crystal	symmetry	system	method	remark	result	experimental value
LuIn3	Pm-3m, No. 221	-	revPBE+D3(BJ)	doubtful	Fermi-surface average of vF 7.277 10⁵ m/s	-
Ga4TeSeS2	-	ultrathin sheet	PET-OMAD-S (machine-learned potential)	-	formation energy per atom -0.52 eV atom⁻¹	-
TaPtS2Se2	P-3m1, No. 164	neutral O interstitial, supercell of 24 atoms	PBE+D3(BJ)	-	DOS near EF (about ±0.4 eV) 0.292 states/eV per atom	-
MgZnO2	P-4m2, No. 115	-	PBE0@PBE	-	calculated energy band gap 4.35 eV	Mg0.5Zn0.5O (alloy): band gap = 4.5 eV (film)
MgZn3O4	Amm2	(010) surface, 3.9 Å film	GGA-PBEsol	doubtful: the cell's symmetry or starting geometry may have kept it from a lower structure	E_vac − EF 5.64 eV	-
MoSi3C4	P3m1, No. 156	P substitutional on C (site 4 of 4), 1 of 16 replaced	GGA-PBEsol	-	DOS near EF (about ±0.4 eV) 0.270 states/eV per atom	-
zinc-blende ZnO(110)	-	thickness t = 8.2 Å	GGA-PBE	-	surface formation energy 0.87 J m-2	-
CoPtSi4	R-3m, No. 166	Al substitutional on Co, 1 of 4 replaced	GGA-PBE	-	DOS near EF (about ±0.4 eV) 0.305 states/eV per atom	-
K4SnTe4	P-43m, No. 215	-	GGA-PBEsol	-	lattice parameter along the a axis 7.120 Å	-
Hf3ZrO8	Amm2, No. 38	neutral Hf vacancy (site 2 of 2), supercell of 24 atoms	GGA-PBE	-	calculated widest DOS gap near the Fermi level EF 4.190 eV; calculated HOMO-LUMO gap 0.000 eV	-
Y2ScInN4	C2/m	(010) surface, 6.7 Å film	GGA-PBE	doubtful: it includes the strain energy of another functional's geometry	surface formation energy 2.00 J m-2	-
4H-germanium(0001)	-	13.4 Å film with H-terminated surfaces	RPBE	-	calculated smallest direct gap 0.365 eV	-
CdPSe3	R-3, No. 148	-	HSE06@PBE	-	calculated energy band gap 2.05 eV	band gap = 2.29 eV
Pb3Sn3S3TeSe2	Cm	-	r2SCAN+rVV10	-	formation energy per atom -0.54 eV atom⁻¹	-
ScBC(11-20)	P6_3/mmc, No. 194	thickness t = 8.7 Å	PET-OMat-S (machine-learned potential)	-	surface formation energy 1.93 J m-2	-
TaMo2	Fmmm	(100) surface, 9.5 Å film	WC	doubtful: it includes the strain energy of another functional's geometry	surface formation energy 3.62 J m-2	-
BaMg2Bi2	P-3m1	In substituting for Mg, under +1.5% of biaxial strain in the (0001) plane, 16.7% In	GGA-PBE	-	lattice parameter along the a axis 4.993 Å; c-axis length 8.262 Å; ⟨d⟩ from the doped site to its 4 NNs 3.102 Å; volumetric strain based on volume per atom 0.003 %	-
In5P4As(100)	Imm2, No. 44	thickness t = 8.5 Å	GGA-PBE	-	conduction band minimum below the vacuum level 4.03 eV	-
GaB2N2As	Cm	neutral N vacancy (4-fold site), 36-atom cell, from the pure elements	GGA-PBE	doubtful: it includes the strain energy of another functional's geometry	formation energy 3.44 eV	-
In2SeS	P3m1, No. 156	ultrathin sheet, 1 layer thick	r2SCAN+D3(BJ)	doubtful	conduction band minimum below the vacuum level 4.37 eV	-
PtAgCu2	Pmm2	-	EAM (force field)	-	G_Hill 35.06 GPa; E_Hill 96.48 GPa; Poisson's ratio (Voigt–Reuss–Hill average) 0.376; longitudinal acoustic velocity (polycrystalline average) 3.677 km/s; shear sound speed (polycrystalline) 1.640 km/s; θD from the mean sound velocity 230.3 K	-
Ge3Si3P4As2	-	S substitutional on As (next to 2 Ge and 1 Si) in a sheet, 1 of 6 replaced	PET-OMat-S (machine-learned potential)	-	substitution energy E_sub -0.23 eV	-
potassium zirconate (K2ZrO3)	Pnma, No. 62	-	WC	doubtful: it includes the strain energy of another functional's geometry	formation energy per atom -2.53 eV atom⁻¹	-
NaLiTaNbO6	R3, No. 146	neutral Na vacancy, supercell of 40 atoms	r²SCAN	-	total spin magnetic moment of the cell 1 μB; largest single-site spin moment (m_max) 0.080 μB	-